PBE+D3(BJ) run on ZnSiN2 in P-6m2 finished: lowest q = 0 optical phonon frequency ν_opt (minus sign if imaginary) = -224.0 1/cm
PET-OMat-S (machine-learned potential) run on cubic K2SiF6 in Fm-3m, ε_biax = +3% in the (001) plane, all other strains zero finished: E_strain = 3.732 meV per atom, average in-plane stress (tensile positive) = 1.179 GPa
r2SCAN meta-GGA run on 2H-CuScO2 in P63/mmc finished: computed E_gap = 2.64 eV [experiment: CuScO2 (phase not stated): optical gap 3.3 eV]
optB88-vdW run on TaMo2S3Se3 in P3m1 finished: ΔE_f = -0.94 eV per atom
DFT-LDA run on tetragonal ZrO2 (remark: doubtful: it includes the strain energy of another functional's geometry) finished: energy relative to the fluorite phase = -8.85 meV per atom
GGA-PBE run on tetragonal WO3 in P4/ncc finished: computed E_gap = 0.78 eV [experiment: WO3 (monoclinic): band gap 2.6 eV (approximate value)]
DFT-LDA run on anatase (TiO2), starting from the anatase phase finished: atomic volume = 11.0 A^3/atom [experiment: volume 11.37 Å³/atom (298 K, diffraction)]
PET-MAD-S 1.6+D3(BJ) (machine-learned potential) run on YSc2Al2N5 in R3m finished: elastic stiffness constant C44 = 156.1 GPa